formula & symmetry & case & functional & remark & result & observed \\
\hline
niobium iron telluride NbFe2Te3 & #11 & nanosheet, layer number N = 1 & r2SCAN+rVV10 & - & net magnetic moment μ 0.79 μ_B/atom & - \\
VO & P4/nmm & (100) surface, 12.6 Å film & r²SCAN & - & avg. NN distance rNN 1.986 Å; film thickness (nucleus to nucleus) 11.79 Å; minimum interatomic distance 1.932 Å & - \\
CdZn5SSe5 & #156 & V_{Zn} (q = 0) defect (site 5 of 5), 36-atom simulation cell, with respect to the elemental phases & r²SCAN & - & ΔEf 3.97 eV & - \\
barium silver bismuth selenide BaAgBiSe3 & #11 & - & SevenNet-l3i5 (machine-learned potential) & - & Hill shear modulus 14.52 GPa; modulus of elasticity (Hill average) 37.80 GPa; Voigt-Reuss-Hill Poisson ratio ν_VRH 0.302; longitudinal wave velocity of the polycrystalline aggregate 2.832 km/s; S-wave velocity of the polycrystalline material 1.508 km/s; θD from the mean sound velocity 161.5 K & - \\
barium zinc germanide Ba3Zn4Ge2 & #12 & (110) surface plane, 4.1-Å-thick slab & r2SCAN+SOC & - & work function 1.64 eV & - \\
Ruddlesden-Popper Ba2SnO4 & #139 & - & SevenNet-l3i5 (machine-learned potential) & - & cell volume per atom 17.1 A^3/atom & volume 16.17 Å³/atom (diffraction) \\
pyrochlore In2Ge2O7 & - & Te_{O} defect (2-fold site), 1 out of 28 & HSE & doubtful: it includes the strain energy of another functional's geometry & ΔE_sub 7.75 eV & - \\
Ta2RuAl3 & P63/mmc & (10-10) surface, 8.8 Å film & HSE & doubtful: it includes the strain energy of another functional's geometry & surface formation energy 1.94 J/m^2 & - \\